wurtzite AsGa (P63mc, no. 186) / HSE06@PBE / calculated lowest direct bandgap: 0.748 eV; vs measured: AsGa (zincblende, F-43m): band gap 1.4 eV
tsumgallite (GaHO2), (010) slab, film 6.0 angstroms in thickness / HSE06@PBE / calculated lowest direct bandgap: 4.729 eV; vs measured: GaHO2 (α, orthorhombic, Pnma): optical gap 5.27 eV (direct allowed, sol-gel film on quartz annealed at 300 C, UV-VIS absorption)
YTeF (P4/nmm), (100) surface, 10.1 Å film / PBE0@PBE / calculated lowest direct bandgap: 2.447 eV
BaNa2S2 (P-3m1, no. 164), (11-20) slab, film 13.6 angstroms in thickness / DFT (PBEsol) / calculated lowest direct bandgap: 2.531 eV
alpha-F2HK (I4/mcm, no. 140), (100) slab, film 8.4 angstroms in thickness / PBE0@PBE / calculated lowest direct bandgap: 9.672 eV
ordered Cd0.5Zn0.5Se0.25Te0.75 (R3m, no. 160), (11-20) slab, film 11.1 angstroms in thickness / PBE0 / calculated lowest direct bandgap: 2.721 eV
ordered Ga0.5Al0.5As (Cm, no. 8), (010) slab, film 6.0 angstroms in thickness / DFT (PBEsol) / calculated lowest direct bandgap: 0.897 eV
ordered In0.5Ga0.5Sb (P3m1, no. 156), (11-20) slab, film 8.9 angstroms in thickness / HSE03 / calculated lowest direct bandgap: 1.606 eV; vs measured: bulk In0.5Ga0.5Sb (alloy, F-43m): band gap 0.34 eV
Nb2O5 (Pmmn, no. 59) / PBE0@PBE / calculated lowest direct bandgap: 5.503 eV; vs measured: Nb2O5 (orthorhombic, Pbam): band gap 3.5 eV
MgZnSSe (P3m1), (11-20) surface, 10.1 Å film / revPBE+D3(BJ) / calculated lowest direct bandgap: 2.556 eV
CdI2 (R3m, no. 160), 2D sheet, 1-layer-thick film / PBE+D3(BJ) / calculated lowest direct bandgap: 2.657 eV; vs measured: CdI2 (P63mc): smallest direct gap 3.8 eV (at an unstated temperature, by optical reflectivity, on a single crystal)
Ca2ClN (R-3m, no. 166), (11-20) slab, film 7.2 angstroms in thickness / HSE06@PBE / calculated lowest direct bandgap: 2.113 eV
AlCu3In2O6, film with its surfaces parallel to the (100) planes, with a thickness of about 14 Å, orientation given in the ordered crystal's own axes / HSE06 hybrid DFT / calculated lowest direct bandgap: 1.558 eV
In2S3 (R-3c) / HSE06+D3(BJ) / calculated lowest direct bandgap: 1.815 eV; vs measured: In2S3 (β, I41/amd): smallest direct gap 2.03 eV (300 K, optical)
ScAlN2 (R3m), (11-20) surface, 9.8 Å film / r2SCAN meta-GGA / calculated lowest direct bandgap: 2.400 eV
MgO (F-43m), (110) surface, 16.3 Å film / DFT (PBE) / calculated lowest direct bandgap: 3.074 eV; vs measured: bulk MgO (Fm-3m): band gap 7.8 eV (direct)
R8 Si, (10-11) slab, 19.8 Å slab, dangling bonds saturated with H / DFT (PBE) (remark: doubtful: the gap is so narrow that the bands may be crossed or inverted) / calculated lowest direct bandgap: 0.473 eV; vs measured: bulk Si (diamond, Fd-3m): smallest direct gap 3.4 eV (approximate)
tellurantimony (Sb2Te3), 2D sheet, 3-layer slab / PBE+D3(BJ) / calculated lowest direct bandgap: 0.267 eV
ordered In0.8Ga0.2Sb (Imm2, no. 44), (100) slab, film 6.8 angstroms in thickness / DFT (PBEsol) (remark: doubtful: the gap is so narrow that the bands may be crossed or inverted) / calculated lowest direct bandgap: 0.285 eV; vs measured: bulk In0.8Ga0.2Sb (alloy, F-43m): band gap 0.23 eV (polycrystal, 300 K, electrical and optical)
3R-MoSe2 (R3m, no. 160), 2D sheet, 2-layer slab / rVV10 / calculated lowest direct bandgap: 1.333 eV; vs measured: bulk MoSe2 (P63/mmc): smallest direct gap 1.57 eV (300 K, A exciton transition energy, exciton binding not added)
HfO2, film with its surfaces parallel to the (100) planes, about 10 Å thick, with selenium in place of the outermost oxygen / HSE06@PBE / calculated lowest direct bandgap: 1.734 eV
ordered Ga0.2Al0.8P (I-4, no. 82), (100) slab, film 17.4 angstroms in thickness / HSE06@PBE / calculated lowest direct bandgap: 1.802 eV
ZnTe (F-43m), (110) surface, 10.9 Å film / DFT (PBE) / calculated lowest direct bandgap: 1.601 eV; vs measured: bulk ZnTe (F-43m): band gap 2.26 eV (bulk)
rock salt ClCs (Fm-3m, no. 225) / DFT (PBEsol) / calculated lowest direct bandgap: 4.960 eV; vs measured: ClCs (Pm-3m): band gap 8.3 eV